Formula	Symmetry	Case	Functional	Remark	Result	expt.
Al2ZnO4 spinel	-	r2SCAN-optimized structure	HISS	-	calculated least direct gap 7.13 eV	-
Pb7O7BBr3	C2/c	-	DFT (r2SCAN)	-	lattice constant a 16.480 Å; lattice constant b 8.953 Å; lattice constant c 21.557 Å	-
SbF3	Ama2	-	RPBE	-	volume 22.8 Å³/atom	volume 16.76 Å³/atom (diffraction)
Nb5Ge3	I4/mcm	-	DFT-PBEsol	-	lattice constant a 10.119 Å; lattice constant c 5.099 Å	a = 10.148, c = 5.152 Å (α, Mo5Si3 type)
rhombohedral BiI3	-	-	DFT-PBEsol	-	formation energy -0.44 eV/atom	formation enthalpy -150 kJ/mol (298 K)
orthorhombic FeLaO3	Pnma	-	r2SCANh	-	calculated band gap 3.11 eV	-
CuCa2O3	Immm	-	HSEsol	in its own antiferromagnetic order	magnetic moment 0.00 μB/atom	-
AgInTe2	I-42d	-	SCAN	-	calculated band gap 0.32 eV	band gap 1.0 eV
Ba6SbB3S12	P2_1/c	-	optB86b-vdW	-	volume 25.1 Å³/atom	volume 25.59 Å³/atom (293 K, diffraction)
BaLiF3	Pm-3m	-	r2SCAN+rVV10	-	formation energy -3.85 eV/atom	-
Ga2MgS4	C2/c	-	revPBE	-	static dielectric constant 10.3	-
hübnerite (WMnO4)	-	-	vdW-DF-cx, under hydrostatic pressure	-	bulk modulus 130 GPa	bulk modulus 131 GPa (single crystal, high-pressure single-crystal diffraction of Macavei and Schulz)
corundum-type V2O3	-	-	DFT (r2SCAN)	-	isotropic shear modulus 90.9 GPa; isotropic Young's modulus 237 GPa; isotropic Poisson's ratio 0.301; elastic constant C11 301 GPa; elastic constant C12 116 GPa; elastic constant C13 153 GPa	shear modulus 80.18 GPa (α-Al2O3 type (trigonal), single crystal, 273 K, Hill average, ultrasonic pulse), Poisson's ratio 0.294 (α-Al2O3 type (trigonal), single crystal, 298 K, Hill average, ultrasonic pulse), C11 216 GPa (trigonal, single crystal, 293 K, ultrasonic), C12 71 GPa (trigonal, single crystal, 293 K, ultrasonic), C13 148 GPa (trigonal, single crystal, 293 K, ultrasonic)
C15 Fe2Lu	-	-	vdW-DF3-opt2	-	lattice constant a 7.052 Å	a = 7.217 Å (MgCu2 type)
Cs2CdSn3Se8	P212121	-	r2SCANh	-	calculated least direct gap 2.29 eV	band gap 2.16 eV (orthorhombic)
BaCu2GeS4	P3121	on the r2SCAN structure	GLLB-SC	-	calculated least direct gap 2.37 eV	band gap 2.49 eV (UV-vis diffuse reflectance)
InGdBa2Se5	Cmc2_1	-	DFT (LDA)	-	formation energy -1.67 eV/atom	-
MnCsBr3	P6_3/mmc	-	RPBE	-	spin moment of Mn 4.45 μB	ordered moment 3.5 μB (CsNiCl3 type, for Mn, 4.5 K)
GdFeO3-type TiYO3	-	-	r2SCAN0	-	lattice constant a 5.687 Å; lattice constant b 7.569 Å; lattice constant c 5.313 Å	a = 5.692, b = 7.623, c = 5.343 Å (290 K, X-ray diffraction, on the paper's own axes)
cubic PbF2	-	-	OFR2	-	calculated least direct gap 4.60 eV	band gap 5.0 eV (cubic)
orthorhombic K3SbS4	-	-	DFT (LDA)	-	highest phonon at Γ with LO-TO splitting 379 cm⁻¹	-
Pb2KCl5	P2_1/c	-	PBE+D3	it relaxed far from the starting structure	bulk modulus 26 GPa	-
Bi2MnTe4	R-3m	-	DFT (r2SCAN)	-	isotropic Young's modulus 34.5 GPa; isotropic Poisson's ratio 0.255; elastic constant C11 64.0 GPa; elastic constant C12 20.9 GPa; elastic constant C13 12.0 GPa; elastic constant C33 23.1 GPa	-
Ba5Ta4O15	P-3m1	on the r2SCAN structure	hybrid DFT (HSE06)	-	calculated band gap 4.54 eV	optical gap 4.06 eV (undoped)